When Sc₂BN₃ (P3̄m1, No. 164) is calculated with SevenNet-0 (machine-learned potential), the heat of formation is -0.8 eV/atom.
We ran GW (G0W0 from LDA) on CuPt-ordered GaP₀.₅As₀.₅ and found that its theoretical minimum direct band gap is 1.179 eV. Experimentally, GaP0.5As0.5 (alloy, F-43m) has a smallest direct gap of 2.04 eV (polycrystal, 1e+17 carriers per cm³, 300 K, electroreflectance).
We ran PBE+U on Ni₂Sc₂Ba₄O₉ (Fmmm, No. 69) and found that its a is 8.334 Å, its unit cell dimension b is 8.493 Å and its unit cell dimension c is 15.74 Å.
When Zn₂MgO₃ (I4̄m2, No. 119) is calculated with vdW-DF-C09, the volume per atom is 12 A^3/atom.
When WIrCoNi (Pmmm) is calculated with DFT-PBEsol, the heat of formation is -0.1 eV/atom.
We ran PET-OMAD-S+D3(BJ) (machine-learned potential) on MoWS₂Se₂ (P6̄m2, No. 187) and found that its volume per atom is 17 A^3/atom.
When Hf₂Ba₂O₅S (I4/mmm, No. 139) (-2.25% uniaxial strain along [110]) is calculated with HSE06@PBE, the theoretical minimum direct band gap is 3.330 eV.
We ran DFT (LDA) on SnGeO4 (Cmmm) (+4.5% uniaxial strain along [100], other dimensions held) and found that its energy relative to the unstrained structure is 27.02 meV atom⁻¹ and its uniaxial stress (+ tensile, − compressive) is 17.38 GPa.
When ordered Ta₀.₅Nb₀.₅Co₃ (P4/mmm, No. 123) is calculated with SevenNet-l3i5 (machine-learned potential) (remark: without LO-TO splitting), the highest optical phonon frequency at Γ is 269 cm^-1.
We ran DFT-PBE on MoNbHf₂C₄ (R3m, No. 160) and found that its a is 3.215 Å, its unit cell dimension c is 31.18 Å, its calculated density is 10.60 g/cm³ and its mean distance to the closest neighbouring atom is 2.254 Å.
We ran DFT-PBE on TaZr4Ti3Si8 (Pm) and found that its heat of formation is -0.8 eV/atom.
When an ultrathin sheet of SnMgS₂ (+2% uniaxial strain along a shortest lattice vector) is calculated with GLLB-SC (remark: doubtful), the electron band mass is 0.53 m_e.
We ran PET-OMat-S (machine-learned potential) on ZnCdSeTe (Pmm2) (+1% uniaxial strain along [010]) and found that its volume per atom is 30 A^3/atom.
When ordered W₀.₅Mo₀.₅O₃ (C2/m, No. 12) is calculated with SCAN, the electron band mass is 0.26 m_e.
When BaPSe₃ (P2₁/c, No. 14) is calculated with DFT-PBEsol, the heat of formation is -1.0 eV/atom.
When Si3Ge2Sn (P3m1) is calculated with WC, the heat of formation is 0.1 eV/atom.
We ran SevenNet-0+D3(BJ) (machine-learned potential) on AlN and found that its stiffness matrix element C44 is 99.14 GPa, its Poisson's ratio (Voigt–Reuss–Hill average) is 0.282, its Vickers hardness (empirical model) is 15.31 GPa, its longitudinal sound velocity vl (polycrystalline) is 10.11 km s⁻¹, its polycrystalline transverse sound velocity is 5.565 km s⁻¹ and its Debye characteristic temperature from elastic data is 846.1 K. Experimentally, it has a C44 of 118 GPa (hexagonal, single crystal, 298 K), a Poisson's ratio of 0.237 (ceramic), a Knoop hardness of 1230 kgf/mm² (100 g load), a longitudinal speed of sound of 10.45 km/s (ceramic, sintered, 4-6 um grains, 1-2% voids), a transverse speed of sound of 6.27 km/s (ceramic, density 3.23 g/cm3) and a Debye temperature of 950 K.
When Au₃InO₂ (Pmma, No. 51) is calculated with DFT-r2SCAN, the volume per atom is 19 A^3/atom.
When GaAl2N3 (P3m1) (P3m1 order with 17% unlike pairs) is calculated with PW91, the heat of formation is -1.3 eV/atom.
When FeNi (Pm3̄m, No. 221) is calculated with DFT (LDA) (remark: doubtful: it includes the strain energy of another functional's geometry), the energy difference ΔE with respect to the C2/m phase is 127.8 meV atom⁻¹.
When GeBiSb₃Te₇ (P3m1, No. 156) is calculated with rVV10, the a is 4.397 Å, the unit cell dimension c is 24.05 Å, the calculated density is 6.351 g/cm³ and the mean distance to the closest neighbouring atom is 3.084 Å.
We ran PET-OMat-S+D3(BJ) (machine-learned potential) on 2H-PbI₂ (P3̄m1, No. 164) (-1.5% biaxial strain in the (0001) plane) and found that its energy relative to the unstrained structure is 1.494 meV atom⁻¹ and its mean in-plane stress (negative in compression) is -0.390 GPa.
When VNdO₃ (Pm3̄m, No. 221) (at 3 GPa) is calculated with DFT-PBEsol, the a is 3.786 Å, the calculated density is 7.439 g/cm³, the mean distance to the closest neighbouring atom is 2.050 Å, the min. Nd–1NN distance is 2.677 Å, the distance from Nd to its farthest first-shell neighbor is 2.677 Å and the ΔV/V is -1.369 %. In the lab, VNdO3 (Pm-3m) at ambient pressure shows a = 3.89 Å (diffraction). In the lab, VNdO3 (perovskite, Pnma) at ambient pressure shows a density of 6.868 g/cm³ (from unit-cell volume).
When MoNb (Cmmm, No. 65) is calculated with DFT-PBE, the calculated density is 9.331 g/cm³, the mean distance to the closest neighbouring atom is 2.780 Å, the a is 3.229 Å, the unit cell dimension b is 4.599 Å, the unit cell dimension c is 4.526 Å and the avg. NN distance at the Mo site (8 neighbors) is 2.795 Å.
When V₂O₅ (Cmmm, No. 65) (on the lattice of Ta2O5) is calculated with PBE+U (remark: doubtful: the gap is so narrow that the bands may be crossed or inverted), the theoretical minimum direct band gap is 0.656 eV. When unstrained V2O5 (Pmmn) is measured, the smallest direct gap is 2.3 eV (powder, diffuse reflectance).
We ran DFT-PBE on CoPtSi2 (P21) and found that its avg. NN distance at the Pt site (13 neighbors) is 2.717 Å.
When ordered Mg₀.₂Zn₀.₈O (P3m1, No. 156) (P3m1 order with 20% unlike pairs) is calculated with rigid-ion Morse (force field), the volume per atom is 12 A^3/atom.
When BiCuO₂ (Immm, No. 71) (-1.5% biaxial strain in the (010) plane) is calculated with vdW-DF-C09, the volume per atom is 16 A^3/atom.
We ran DFT-PBE on Sn₂PbBaO₆ (I4̄2m, No. 121) and found that its volume per atom is 14 A^3/atom.
We ran PBEsol+D3(BJ) on ZnIn2SnO6 (P-6m2) and found that its heat of formation is -1.5 eV/atom.
When wurtzite InP is calculated with GFN1-xTB (tight binding), the stiffness matrix element C44 is 20.28 GPa, the Poisson's ratio (Voigt–Reuss–Hill average) is 0.333, the Vickers hardness (empirical model) is 3.854 GPa, the longitudinal sound velocity vl (polycrystalline) is 4.739 km s⁻¹, the polycrystalline transverse sound velocity is 2.373 km s⁻¹ and the Debye characteristic temperature from elastic data is 265.1 K. Experiment gives InP (F-43m) a Knoop hardness of 4.51 GPa, a transverse speed of sound of 3.1 km/s and a Debye temperature of 322 K (referred to 0 K). Experiment gives InP (zincblende, F-43m) a Poisson's ratio of 0.369 (300 K, stress and strain within {111} plane; derived from measured elastic constants, ultrasonic wave velocity) and a longitudinal speed of sound of 5.13 km/s (300 K).
We ran PBE+D3(BJ) on ZrPtSe4 (P2/m) (+3% uniaxial strain along [100]) and found that its distance from Zr to its farthest first-shell neighbor is 2.687 Å and its avg. transverse strain εT is -0.443 %.